According to DFT-PBEsol, LiNa2PSe4 [I-4] has a lowest zone-center optical phonon frequency (negative if imaginary) of 34.84 1/cm.
At the vdW-DF-C09 level, a neutral Mo-on-Si antisite in TiMoSi [Pnma] (24-atom cell, from the pure elements) (remark: doubtful: it includes the strain energy of another functional's geometry) shows a ΔE_f of 3.88 eV.
According to DFT-PBEsol, a (110) slab of Ni4Rh [I4/m] (11.9-Å-thick slab) has a net magnetic moment μ of 0.69 μB/atom.
At the r²SCAN+D3(BJ) level, V_N (q = 0) (site 2 of 2) in Zr3ScY2N6 [C2/m] (pure-element reservoirs, 36-atom supercell) shows a ΔE_f of 4.30 eV.
At the DFT-HSE06 level, a (101) slab of CoFe2B2 [P4/mbm] (3.8-Å-thick slab) (remark: doubtful) shows a work function of 4.47 eV.
According to DFT-HSE06, V_N (q = 0) (site 2 of 4) in Sc4Y3N7 [Immm] (pure-element reservoirs, 28-atom supercell) (remark: doubtful: it includes the strain energy of another functional's geometry) has a ΔE_f of 3.61 eV.
According to DFT-HSE06, BeMg2SeS2 [Cm] has a cell volume per atom of 20.9 Å³ per atom.
At the DFT-PBEsol level, H_i (q = 0) in Pd2Nb5 [I4/mmm] (Nb-rich environment, 35 atoms per supercell) shows a ΔE_f of -0.39 eV.
According to DFT-PBEsol, Bi_Sn in SnFeAg2S4 [Fmm2] (1 out of 4) has a substitution energy of 0.59 eV.
According to DFT-r2SCAN, Al_Mg in IrRuTaMg [F-43m] (1 out of 8) has an a-axis length of 6.227 angstrom, a mean dopant-site bond length (CN = 8) of 2.670 angstrom and a volume change per atom of -0.361 %.
At the r²SCAN+rVV10 level, the (001) surface of LaNiGe2 [Pnma] (10.5 Å film) shows a work function of 3.84 eV.
At the DFT-PBEsol level, a (010) slab of SnRuLa3 [P2_1/m] (3.6-Å-thick slab) shows a calculated band gap of 0.00 eV.
According to DFT-PBEsol, Cl_N (next to 4 Nb, 1 Ti and 1 Zr) in NbTiZr2N4 [P4mm] (1 out of 16) has a substitution energy of 4.21 eV.
At the HSEsol level, a (10-10) slab of ZrAl2PbO6 [P-3m1] (11.9-Å-thick slab) shows an electron affinity χ of 2.58 eV.
According to mBEEF, Mn2YbGe2 [I4/mmm] (remark: 4f moments left out) has a density of electronic states g(E) within roughly 0.2 eV on either side of the Fermi level of 0.452 states/eV per atom, a spin polarisation in the vicinity of the Fermi level of -39.86 % and a largest atomic spin magnetic moment of 2.652 μB. Measurements on it find an ordered moment of 3.03 μB (powder, for Mn, 10 K, neutron diffraction).
According to DFT (LDA), Ba_i (q = 0) in BaKSb [P31m] (pure-element reservoirs, 27-atom supercell) (remark: doubtful: it includes the strain energy of another functional's geometry) has a ΔE_f of 0.95 eV.